{"formula": "TaTi2SiC4", "sg": "P3m1", "case": "under biaxial strain of -4.5% in the (10-10) plane", "xc": "DFT-r2SCAN", "volume per atom [Å³/atom]": 12.1}
{"formula": "VW2Si6", "sg": "Immm", "case": "at 4 GPa", "xc": "PET-OMAD-S (machine-learned potential)", "volume per atom [Å³/atom]": 12.9}
{"formula": "AgCuInGaSe4", "sg": "I-4", "case": "under biaxial strain of +1% in the (100) plane", "xc": "DFT-PBEsol", "volume per atom [Å³/atom]": 24.4}
{"formula": "GdCuO2", "sg": "R-3m", "xc": "SOGGA11", "volume per atom [Å³/atom]": 16.4}
{"formula": "NbW2Al", "sg": "I4_1/amd", "xc": "r²SCAN+SOC", "volume per atom [Å³/atom]": 16.1}
{"formula": "Cu2HgSiSeTe3", "sg": "P1", "xc": "DFT-r2SCAN", "volume per atom [Å³/atom]": 26.7}
{"formula": "Co4NiCu3", "sg": "R-3m", "case": "at 7.5 gigapascals", "xc": "PET-OMat-S (machine-learned potential)", "volume per atom [Å³/atom]": 10.8}
{"formula": "B20 cobalt monosilicide", "sg": "P2_13", "xc": "DFT-HSE06", "volume per atom [Å³/atom]": 10.4}
{"formula": "VCrGaC", "sg": "P3m1", "case": "P3m1 ordering, 17% unlike pairs", "xc": "DFT-PBEsol", "volume per atom [Å³/atom]": 11.2}
{"formula": "AlB2-type hafnium diboride", "case": "+3% [0001] uniaxial strain", "xc": "CHGNet 0.3.0 (machine-learned potential)", "volume per atom [Å³/atom]": 10.1, "observed": "unstrained HfB2 (P6/mmm): volume = 9.90 Å³/atom (diffraction)"}
{"formula": "Ba4Sr3MgGe4", "sg": "Pm", "case": "under biaxial strain of +0.75% in the (001) plane", "xc": "DFT-PBEsol", "volume per atom [Å³/atom]": 33.3}
{"formula": "CsCaBi", "sg": "P4/nmm", "case": "at 3 GPa", "xc": "DFT-PBEsol", "volume per atom [Å³/atom]": 38.4}
{"formula": "KCu4S3", "sg": "P4/mmm", "case": "under biaxial strain of +2% in the (001) plane", "xc": "DFT-r2SCAN", "volume per atom [Å³/atom]": 17.6}
{"formula": "Au2GaSn2", "sg": "Cmc21", "xc": "DFT-PBEsol", "volume per atom [Å³/atom]": 23.7}
{"formula": "γ''-NbNi3", "sg": "I4/mmm", "xc": "PET-OMat-S (machine-learned potential)", "volume per atom [Å³/atom]": 12.4, "observed": "volume = 12.14 Å³/atom (diffraction)"}
{"formula": "K2YBiS4", "sg": "P2/m", "xc": "vdW-DF3-opt2", "volume per atom [Å³/atom]": 26.1}
{"formula": "Mn2RuAuSb2", "sg": "P-4m2", "case": "+3% [110] uniaxial strain", "xc": "DFT (LDA)", "volume per atom [Å³/atom]": 19.1}
{"formula": "Mo4Mn5CrFe2", "sg": "C2/m", "xc": "DFT (LDA)", "volume per atom [Å³/atom]": 11.7}
{"formula": "WCr2PtC", "sg": "P4/mmm", "xc": "DFT-r2SCAN", "volume per atom [Å³/atom]": 12.7}
{"formula": "Sr5Se2S2Te", "sg": "Immm", "xc": "GAM", "volume per atom [Å³/atom]": 32.3}
{"formula": "WPt5", "sg": "P4/mmm", "case": "at 4 gigapascals", "xc": "OFR2", "volume per atom [Å³/atom]": 15.0}
{"formula": "NiAg8In5", "sg": "Amm2", "case": "under biaxial strain of -1% in the (001) plane", "xc": "DFT-r2SCAN", "volume per atom [Å³/atom]": 18.4}
{"formula": "Pb3SeO6", "sg": "R-3", "xc": "WC", "volume per atom [Å³/atom]": 14.8}
{"formula": "Hg2Sn2STe3", "sg": "Pmmm", "xc": "PET-OMAD-S (machine-learned potential)", "volume per atom [Å³/atom]": 27.0}